Simulation summary

Calculations on LiBeN (P21/c) with r2SCANh yield a mean atomic volume of 8 A^3/atom. Experiment gives LiBeN (P21/c) a volume of 8.58 Å³/atom (diffraction).
Calculations on Tm2SeS2 (C2) with r2SCAN meta-GGA yield a mean atomic volume of 25 A^3/atom.
With r2SCAN+rVV10, we obtain for CuInSnSe4 (I-4) a mean atomic volume of 26 A^3/atom.
With DFT (PBE), we obtain for Zr2O3 (P-4m2) a mean atomic volume of 11 A^3/atom.
Calculations on K4PdSn4 (I-4, No. 82) with r2SCAN meta-GGA yield a mean atomic volume of 43 A^3/atom.
Calculations on SrRu2O6 (P-31m) with DFT (PBE) yield a mean atomic volume of 14 A^3/atom.
Calculations on IrSiS (P21/c, No. 14) with r2SCAN meta-GGA yield a mean atomic volume of 16 A^3/atom.
With DFT (PBE), we obtain for TaRu3B (Pm-3m, No. 221) a mean atomic volume of 13 A^3/atom.
Calculations on KTl2Ag3S3 (P21/m, No. 11) with r2SCAN+rVV10 yield a mean atomic volume of 25 A^3/atom.
Calculations on PrBS3 (P-1, No. 2) with r2SCAN meta-GGA yield a mean atomic volume of 24 A^3/atom. Experimentally, PrBS3 (Pna21) has a volume of 20.15 Å³/atom (295 K, diffraction).
Calculations on TlNi2SbTe2 (P63/mmc) with r2SCAN meta-GGA yield a mean atomic volume of 23 A^3/atom.
Calculations on Fe3IrO6 (Pc, No. 7) with r2SCAN meta-GGA yield a mean atomic volume of 10 A^3/atom.